DFT results

As measured, Na2W2O7 (Cmce) has a = 7.216, b = 11.899, c = 14.716 Å (diffraction, on the paper's own axes). At the r2SCAN+D3 level, Na₂W₂O₇ (Cmce, No. 64) shows an a-axis length of 7.201 Å, a unit cell dimension b of 11.788 Å and a cell parameter along the c axis of 14.613 Å.

At the r2SCANh level, rhombohedral CsGeBr₃ (R3m, No. 160) (structure from r2SCAN with the rVV10 vdW correction) shows a computed bandgap of 1.64 eV.